Calculations on tetragonal Mg5Cd2O7 (space group I4/mmm) with SevenNet-0 (machine-learned potential) yield an elastic constant C44 of 68.53 GPa.
With PBE+D3(BJ), we obtain for monoclinic GaB5N3Sb3 (space group C2) (at 6 GPa) a longest distance from B to its first shell of neighbours of 1.565 Å and a change in volume of -18.00 %.
With GLLB-SC, we obtain for monoclinic Pb2ZrGeN4 (space group Cm) (-3% biaxial strain in the (100) plane) a mean electron mass of 0.49 m_e.
Experiment gives TaP (I41md) a density of 11.1 g/cm³. Calculations on hexagonal tantalum phosphide (space group P-6m2) with DFT-PBEsol yield a density of 11.35 g/cm³, a mean distance to the nearest neighbour of 2.519 Å, a lattice constant a of 3.285 Å, a lattice constant c of 3.316 Å and a mean distance from the Ta site to its 6 nearest neighbours of 2.519 Å.
As measured, LiPS3 (C2/m) has a = 11.116, b = 7.007, c = 6.525 Å (powder diffraction, on the paper's own axes). With DFT-PBE, we obtain for monoclinic LiPS3 (space group C2/m) (+2% uniaxial strain along [010]) a lattice constant a of 11.29 Å, a lattice constant b of 7.312 Å, a lattice constant c of 6.651 Å, a density of 2.010 g/cm³, a mean distance to the nearest neighbour of 2.151 Å and a shortest distance from P to its first shell of neighbours of 1.996 Å.
Calculations on hexagonal NaAuTe (space group P6_3/mmc) (-0.5% uniaxial strain along [0001]) with MACE-MPA-0 (machine-learned potential) (remark: without LO-TO splitting) yield a top optical phonon of 141 cm-1.
With optB86b-vdW, we obtain for WSiC2 (space group P3m1) an energy of formation of 0.17 eV/atom.
With PBE+D3(BJ), we obtain for trigonal ZrTaSe4 (space group P-3m1) (on the lattice of ZrPtSe4) a resistivity times mean free path, ρλ (along c) of 224.4 10⁻¹⁶ Ω m².
Calculations on CaS2 (space group I4/mmm) with DFT-r2SCAN yield a density of 2.376 g/cm³, a mean distance to the nearest neighbour of 2.399 Å, a lattice constant a of 3.813 Å, a lattice constant c of 10.02 Å and a mean distance from the S site to its first shell of neighbours of 2.147 Å.
With MACE-MPA-0+D3(BJ) (machine-learned potential), we obtain for trigonal Mg2CdZnO4 (space group P3m1) (P3m1 order with 40% unlike pairs) a volume of 13.0 Å³/atom.
Calculations on a freestanding sheet of W3S4Se2 (+2.4% biaxial strain in its plane) with DFT-r2SCAN (remark: doubtful) yield an electron affinity of 4.05 eV.
Calculations on hexagonal tungsten mononitride (space group P-6m2) with vdW-DF-cx yield a density of states within about 0.2 eV of the Fermi level of 0.500 states/eV per atom, a mean Fermi velocity of 7.269 10⁵ m/s and an energy relative to the wurtzite structure of -101.7 meV/atom.
With DFT-PBEsol, we obtain for β′-NbRu (-0.5% uniaxial strain along [110]) a mean transverse strain of 0.201 %.
Calculations on Sn2ZrTiO6 (space group Pmm2) with DFT (LDA) (remark: doubtful) yield a hole mass (harmonic mean over directions) of 0.456 m_e.
With revTPSS, we obtain for monoclinic RuCo3Si8 (space group C2/m) (at 4.5 GPa) a density of states within about 0.4 eV of the Fermi level of 0.380 states/eV per atom.
With SevenNet-0 (machine-learned potential), we obtain for tetragonal KLaRu2O6 (space group P4/mmm) (+2.4% uniaxial strain along [001]) a volume of 12.7 Å³/atom.
Calculations on monoclinic Mg4AgBi2Sb3 (space group Pm) with PET-OMAD-S (machine-learned potential) yield a shear modulus (Hill average) of 12.13 GPa and a Young's modulus (Hill average) of 32.96 GPa.
In experiments on unstrained LaCo5 (P6/mmm), the volume is 14.96 Å³/atom (diffraction). Calculations on CaCu5-type LaCo5 (space group P6/mmm) (-1.2% biaxial strain in the (11-20) plane) with PET-OMat-S (machine-learned potential) yield a volume of 14.4 Å³/atom.
With DFT-PBE, we obtain for tetragonal Zn4SnSiO8 (space group I-4) (remark: doubtful: it includes the strain energy of another functional's geometry) an energy of formation of -1.68 eV/atom.
Calculations on monoclinic ordered Mg0.5Zn0.5O (space group Cm) (+2% uniaxial strain along [100]) with PET-OMat-S (machine-learned potential) yield a volume of 12.4 Å³/atom.
In the lab, AlN (wurtzite, P63mc) shows a bulk modulus of 220 GPa. Calculations on cubic aluminum nitride (space group F-43m) with PBEsol+D3(BJ) yield a bulk modulus of 208 GPa.
With DFT-PBE, we obtain for SnGe (space group Fm-3m) a density of states within about 0.2 eV of the Fermi level of 0.556 states/eV per atom and a mean Fermi velocity of 13.14 10⁵ m/s.
Calculations on monoclinic aluminum niobate (space group P2_1/c) (at 3 GPa) with DFT-PBEsol yield a lattice constant a of 4.796 Å, a lattice constant b of 4.848 Å, a lattice constant c of 4.803 Å, a density of 5.471 g/cm³, a mean distance to the nearest neighbour of 1.909 Å and a shortest distance from O to its first shell of neighbours of 1.863 Å.
Calculations on trigonal Cs2SnSiO4 (space group P-3m1) with DFT-PBEsol yield an energy of formation of -1.19 eV/atom.
Calculations on trigonal Al5GaN6 (space group P31m) with PET-MAD-S 1.6 (machine-learned potential) yield an energy of formation of -1.49 eV/atom.
With DFT-PBEsol, we obtain for orthorhombic ordered Ge0.5Si0.5O2 (space group P2_12_12) (+1.2% biaxial strain in the (100) plane) a longest distance from O to its first shell of neighbours of 1.946 Å and a strain normal to the (100) plane of -0.916 %.
Calculations on tetragonal CoRuGeSi (space group P4mm) (-3% biaxial strain in the (110) plane) with DFT-PBEsol yield a lattice constant a of 3.105 Å, a lattice constant c of 5.077 Å, a density of 8.854 g/cm³, a mean distance to the nearest neighbour of 2.310 Å, a shortest distance from Co to its first shell of neighbours of 2.276 Å and a longest distance from Co to its first shell of neighbours of 2.381 Å.
With HSE06@PBE, we obtain for tetragonal CdSnO2 (space group P4mm) a calculated smallest direct gap of 1.468 eV.
In experiments on InVO4 (phase not stated), the density is 4.61 g/cm³ (crystalline phase). With DFT-PBEsol, we obtain for indium vanadate-V a density of 5.793 g/cm³, a mean distance to the nearest neighbour of 1.838 Å, a lattice constant a of 4.739 Å, a lattice constant b of 5.633 Å, a lattice constant c of 4.938 Å and a β of the conventional cell of 92.11 °.
With rev-vdW-DF2, we obtain for monoclinic ordered GeS0.25Se0.75 (space group Pm) (-0.5% uniaxial strain along [010]) (remark: doubtful) a hole mass (harmonic mean over directions) of 0.492 m_e.
Calculations on GdAlO3 perovskite (space group Pnma) with PBE+U yield a calculated gap between filled and empty bands at the mesh's k-points, which can be wider than the band gap (0 if under 0.1 eV) of 5.04 eV.
In experiments on unstrained CuGaO2 (R-3m), the density is 6.034 g/cm³ (X-ray). Calculations on rhombohedral copper gallium oxide (space group R3m) (-0.5% uniaxial strain along [1-100]) with DFT-PBEsol yield a lattice constant a of 3.238 Å, a lattice constant c of 15.61 Å, a density of 5.782 g/cm³, a mean distance to the nearest neighbour of 1.898 Å, a shortest distance from Cu to its first shell of neighbours of 1.949 Å and a longest distance from Cu to its first shell of neighbours of 1.960 Å.